## BiI3-type chromic chloride
r²SCAN+U results
remark: the magnetic order is undecided
net magnetic moment μ: 0.8 Bohr magnetons per atom
observed: saturation moment per atom = 0.75 μB (rhombohedral low-temperature phase, in a saturating field, 2 K, magnetization)

## Li4GdCd4 [I4/mmm]
r2SCAN results
net magnetic moment μ: 0.0 Bohr magnetons per atom

## dilanthanum triselenide (La₂Se₃) [P3̄m1]
r2SCAN results
net magnetic moment μ: 0.0 Bohr magnetons per atom

## ordered PBr₀.₅Cl₃.₅ [P2₁]
r2SCAN results
net magnetic moment μ: 0.0 Bohr magnetons per atom

## K2OsBr6 [P21/c]
r²SCAN+rVV10 results
net magnetic moment μ: 0.0 Bohr magnetons per atom

## LiRhBe₄ [F4̄3m]
PBE results
net magnetic moment μ: 0.0 Bohr magnetons per atom

## Nb₃Re₂RuGe₃ [Ima2]
r2SCAN results
net magnetic moment μ: 0.0 Bohr magnetons per atom

## ferrous phosphite (FeHPO₃) [Pnma]
r²SCAN+U results
net magnetic moment μ: 0.0 Bohr magnetons per atom

## layered perovskite distrontium titanate
HSE06 results
net magnetic moment μ: 0.0 Bohr magnetons per atom

## K₃MoSbF₅ [P1̄]
r²SCAN+U results
net magnetic moment μ: 0.0 Bohr magnetons per atom

## BiCdO₂Br [Cmcm]
r²SCANh results
net magnetic moment μ: 0.0 Bohr magnetons per atom

## RbY₂CuS₄ [Cmcm]
r²SCAN+rVV10 results
net magnetic moment μ: 0.0 Bohr magnetons per atom

## TaCrB₃ [Cmcm]
PBEsol results
net magnetic moment μ: 0.0 Bohr magnetons per atom

## Na₃MoRh₂As₃ [P2₁/m]
r2SCAN results
net magnetic moment μ: 0.0 Bohr magnetons per atom

## MgMn₂F₆ [C2/m]
r2SCAN results
net magnetic moment μ: 0.6 Bohr magnetons per atom

## Ce2Mn2Fe15 [R-3m]
r2SCAN results
net magnetic moment μ: 2.3 Bohr magnetons per atom

## BaLaFe₃O₇ [Cmm2]
r²SCAN+U results
net magnetic moment μ: 0.0 Bohr magnetons per atom

## CaCdSn [Pnma]
PBE results
net magnetic moment μ: 0.0 Bohr magnetons per atom

## LiMg₂MnO₄ [C2/c]
PBE results
net magnetic moment μ: 0.0 Bohr magnetons per atom

## Ag3CuF6 [P-3m1]
r2SCAN results
net magnetic moment μ: 0.0 Bohr magnetons per atom

## Mn₄Fe₆O₁₃ [I4̄3m]
r²SCAN+U results
net magnetic moment μ: 0.0 Bohr magnetons per atom

## Ac₂CoMnO₆ [P1̄]
r²SCAN+U results
net magnetic moment μ: 0.6 Bohr magnetons per atom

## Co₄Be₃ [R3̄]
r2SCAN results
net magnetic moment μ: 0.5 Bohr magnetons per atom

## Li₄Cu₇S₇ [P3m1]
r2SCAN results
net magnetic moment μ: 0.0 Bohr magnetons per atom

## Rb2HfOF4 [Pnma]
r²SCAN+rVV10 results
net magnetic moment μ: 0.0 Bohr magnetons per atom

## KPdCrF₆ [F4̄3m]
r2SCAN results
net magnetic moment μ: 0.6 Bohr magnetons per atom

## Cs₂CaLuI₆ [P6̄m2]
r2SCAN results
net magnetic moment μ: 0.0 Bohr magnetons per atom

## MnBe2P2 [P42/nmc]
r²SCAN+rVV10 results
net magnetic moment μ: 0.0 Bohr magnetons per atom

## bismuth copper selenium oxide (BiCuOSe) [P4/nmm]
HSE06 results
net magnetic moment μ: 0.0 Bohr magnetons per atom

## Ca3LaFe4O12 [Cm]
r2SCAN results
net magnetic moment μ: 0.0 Bohr magnetons per atom

## Gd₄C₂H₂Se [R3̄m]
r2SCAN results
net magnetic moment μ: 0.0 Bohr magnetons per atom

## CrOF [Pmmn]
r²SCAN+rVV10 results
net magnetic moment μ: 0.0 Bohr magnetons per atom